Simulation summary

compound  space group  case  measured  functional  computed E_gap [eV]
tetragonal Sc2InN3  I4/mmm  -  -  HSE06  1.63
orthorhombic K2CuSb  Cmcm  -  -  PBE  1.12
orthorhombic W3MoS4Se4  Pmm2  -  -  rev-vdW-DF2  0.71
hexagonal VC  P-6m2  -  VC (NaCl type, Fm-3m): band gap = 0 eV (a metal, no gap)  PBEsol  0.00
Sc3InBN5  R3m  -  -  PBE  0.78
orthorhombic CoAuRuAl  Pmmm  at 9 GPa  -  PBEsol  0.00
GeC  P63/mmc  -  -  HSE06  1.53
rhombohedral MgAl2ZrO6  R32  at 6 GPa  -  HSE06@PBE  5.69
wurtzite GaSb  P63mc  -  GaSb (P63mc): band gap = 0.84 eV (nanostructure, monochromated valence EELS onset)  RPBE  0.00
PtS2  -  ultrathin sheet  -  PBE  1.75
tetragonal NbBi  I4_1md  -  -  PBE  0.00
tetragonal Sr4As2O  I4/mmm  -1.5% uniaxial strain along [110]  -  HSE06@PBE  1.92
anatase TiO2  I4_1/amd  +3% biaxial strain in the (001) plane, other dimensions held  unstrained TiO2 (anatase, I41/amd): band gap = 3.2 eV  PBEsol  1.97
orthorhombic AlB3N3As  Pmm2  on the lattice of AlB3N3P  -  HSE06  1.62
hexagonal TaNbCo3Cu3  P-6m2  +1.2% biaxial strain in the (11-20) plane  -  PBEsol  0.00
orthorhombic As  Cmce  +1.5% uniaxial strain along [001]  unstrained As (orthorhombic, Cmce): band gap = 0.3 eV (approximate, electrical gap, conductivity vs temperature)  r²SCAN  0.00
orthorhombic B5N2P3  Imm2  +3% biaxial strain in the (010) plane, other dimensions held  -  r²SCAN  0.94
sulvanite-type Cu3TaSe4  -  +2.4% uniaxial strain along [111]  unstrained Cu3TaSe4 (P-43m): band gap = 2.43 eV (powder, optical absorption)  r²SCAN  1.77
rhombohedral ordered Ga0.5Al1.5O3  R-3  -  Ga0.5Al1.5O3 (alloy, R-3c): band gap = 7.88 eV (film, XPS energy-loss onset)  r²SCAN  5.73
ζ-Nb2O5  -  -  Nb2O5 (phase not stated): band gap = 3.4 eV (n-type)  HSE06@PBE  4.48
cubic PbZrO3  Pm-3m  -  -  PBEsol  2.28
rhombohedral B2AsSb  R3m  +1% uniaxial strain along [0001]  -  HSEsol  1.20
tetragonal LaYAl2O6  I-42m  -4.5% uniaxial strain along [001]  -  HSE06  5.49
WS2  -  ultrathin sheet  -  rSCAN  1.92
Ni2Si  P-62m  on the lattice of Pt2Si  unstrained Ni2Si (Pnma): band gap = 0 eV (metallic, no gap)  WC  0.00
trigonal HfZrSnS6  P3m1  +2% biaxial strain in the (0001) plane  -  HSE06@PBE  1.76
Al5InTe3Se3  -  ultrathin sheet  -  HSE06@PBE  2.40
trigonal MgZn2O3  P3m1  +3% biaxial strain in the (10-10) plane  MgZn2O3 (alloy, P63mc): band gap = 3.99 eV (film, optical transmission)  HSE06@PBE  2.79
hexagonal Y2AlN3  P6_3mc  on the lattice of In2AlN3  -  PBEsol  2.03
trigonal Ti4Cr2CN  P-3m1  -  -  r²SCAN  0.00
trigonal ordered Ga0.5Al0.5N  P3m1  -  -  HSE06  4.13
VRuSb  F-43m  on the lattice of NbRuSb  -  HSE06+SOC  1.02